Calculated properties

NiF (Cmmm)
functional: r²SCAN+U
largest local moment: 1.07 μB
magnetisation μ_0M: 0.00 T
lowest energy among non-FM spin configurations, referenced to FM: -34 meV per magnetic atom

Pb2 Pd1 Rh3 Y2 (P-4m2, tetragonal)
functional: r2SCAN
largest local moment: 0.44 μB
magnetisation μ_0M: 0.08 T
absolute value of the spin polarization at E_F: 5 %
lowest energy among non-FM spin configurations, referenced to FM: 5.3 meV per magnetic atom

C2 Cr1 Sc1 (P63/mmc, hexagonal)
functional: r²SCAN+rVV10
largest local moment: 1.17 μB
magnetisation μ_0M: 0.00 T
absolute value of the spin polarization at E_F: 0.0 %
lowest energy among non-FM spin configurations, referenced to FM: -65 meV per magnetic atom

Au1 Ba6 In1 N2 (P21/m, monoclinic)
functional: r2SCAN
largest local moment: 0.42 μB
magnetisation μ_0M: 0.03 T
absolute value of the spin polarization at E_F: 35 %
lowest energy among non-FM spin configurations, referenced to FM: 9 meV per magnetic atom

As1 Ru1 (Pnma, orthorhombic)
functional: r2SCAN
largest local moment: 0.32 μB
magnetisation μ_0M: 0.00 T
absolute value of the spin polarization at E_F: 0.0 %
lowest energy among non-FM spin configurations, referenced to FM: -13 meV per magnetic atom

Na1 Nb3 O4 (P-4m2, tetragonal)
functional: r2SCAN
remark: the magnetic order is undecided
largest local moment: 0.94 μB
magnetisation μ_0M: 0.00 T
absolute value of the spin polarization at E_F: 0.0 %
lowest energy among non-FM spin configurations, referenced to FM: -182 meV per magnetic atom

Fe2NiSi (F-43m)
functional: r2SCAN
largest local moment: 2.90 μB
magnetisation μ_0M: 1.42 T
absolute value of the spin polarization at E_F: 20 %
observed: saturation moment per atom = 1.025 μB (inverse Heusler, Hg2CuTi type, SQUID magnetometry)

Be1 Ti1 (Cmcm, orthorhombic)
functional: r2SCAN
largest local moment: 0.40 μB
magnetisation μ_0M: 0.28 T
absolute value of the spin polarization at E_F: 2 %
lowest energy among non-FM spin configurations, referenced to FM: 5.3 meV per magnetic atom

Al1 Cr1 F4 Li6 O4 (P2/m, monoclinic)
functional: r²SCAN+U
largest local moment: 2.40 μB
magnetisation μ_0M: 0.00 T
lowest energy among non-FM spin configurations, referenced to FM: -41 meV per magnetic atom

P1 Pd2 Si1 Sr2 (P-6m2, hexagonal)
functional: r2SCAN
largest local moment: 0.05 μB
magnetisation μ_0M: 0.02 T
absolute value of the spin polarization at E_F: 1 %
lowest energy among non-FM spin configurations, referenced to FM: 5 meV per magnetic atom

Li1 Pt3 (P-6m2, hexagonal)
functional: r2SCAN
remark: the magnetic order is undecided
largest local moment: 0.12 μB
magnetisation μ_0M: 0.00 T
absolute value of the spin polarization at E_F: 0.0 %
lowest energy among non-FM spin configurations, referenced to FM: -0.9 meV per magnetic atom

Ru1 Si2 Y2 (C2/m, monoclinic)
functional: r2SCAN
largest local moment: 0.09 μB
magnetisation μ_0M: 0.03 T
absolute value of the spin polarization at E_F: 45 %
lowest energy among non-FM spin configurations, referenced to FM: 6 meV per magnetic atom

Be2 Co1 Ru1 (Fm-3m, cubic)
functional: r2SCAN
largest local moment: 1.51 μB
magnetisation μ_0M: 0.00 T
absolute value of the spin polarization at E_F: 0.0 %
lowest energy among non-FM spin configurations, referenced to FM: -13.6 meV per magnetic atom

H2 Ni1 Ti2 (I4/mmm, tetragonal)
functional: r2SCAN
largest local moment: 0.41 μB
magnetisation μ_0M: 0.29 T
absolute value of the spin polarization at E_F: 24 %
lowest energy among non-FM spin configurations, referenced to FM: 9 meV per magnetic atom

Heusler Fe2TiSn (Fm-3m)
functional: r²SCAN+rVV10
largest local moment: 2.14 μB
magnetisation μ_0M: 0.00 T
absolute value of the spin polarization at E_F: 0.0 %

LiRh (P-6m2)
functional: r2SCAN
remark: the magnetic order is undecided
largest local moment: 0.36 μB
magnetisation μ_0M: 0.00 T
absolute value of the spin polarization at E_F: 0.0 %
lowest energy among non-FM spin configurations, referenced to FM: -3 meV per magnetic atom

Be1 Co1 Nb4 (I422, tetragonal)
functional: r2SCAN
remark: the magnetic order is undecided
largest local moment: 0.48 μB
magnetisation μ_0M: 0.00 T
absolute value of the spin polarization at E_F: 0.0 %
lowest energy among non-FM spin configurations, referenced to FM: -2.6 meV per magnetic atom

VNiSn (P63/mmc)
functional: r2SCAN
largest local moment: 2.10 μB
magnetisation μ_0M: 0.00 T
absolute value of the spin polarization at E_F: 0.0 %
lowest energy among non-FM spin configurations, referenced to FM: -124 meV per magnetic atom

double perovskite Ba2NiWO6
functional: r²SCAN+U
largest local moment: 1.73 μB
magnetisation μ_0M: 0.00 T
lowest energy among non-FM spin configurations, referenced to FM: -12 meV per magnetic atom
observed: ordered moment = 2.3 μB (perovskite, for Ni, neutron diffraction)

SmCo2N2 (I4/mmm)
functional: r2SCAN
remark: 4f moments left out
largest local moment: 2.15 μB
magnetisation μ_0M: 0.00 T
absolute value of the spin polarization at E_F: 0.0 %
lowest energy among non-FM spin configurations, referenced to FM: -18 meV per magnetic atom

Fe1 O6 Ta1 Zn2 (R3, rhombohedral)
functional: r²SCAN+U
largest local moment: 3.99 μB
magnetisation μ_0M: 0.00 T
lowest energy among non-FM spin configurations, referenced to FM: -9 meV per magnetic atom

Ti2NbIn (Fm-3m)
functional: r²SCAN+rVV10
largest local moment: 0.52 μB
magnetisation μ_0M: 0.00 T
absolute value of the spin polarization at E_F: 0.0 %
lowest energy among non-FM spin configurations, referenced to FM: -4 meV per magnetic atom

Bi3 La4 (I-43d, cubic)
functional: r²SCAN+rVV10
largest local moment: 0.28 μB
magnetisation μ_0M: 0.13 T
absolute value of the spin polarization at E_F: 13 %
lowest energy among non-FM spin configurations, referenced to FM: 11 meV per magnetic atom

F3 Gd1 (P63/m, hexagonal)
functional: r2SCAN
remark: the magnetic order is undecided
largest local moment: 6.88 μB
magnetisation μ_0M: 1.44 T
lowest energy among non-FM spin configurations, referenced to FM: 0.0 meV per magnetic atom
observed: F3 Gd1 (Pnma): saturation moment per atom = 1.75 μB (powder, 2 K, VSM magnetometry)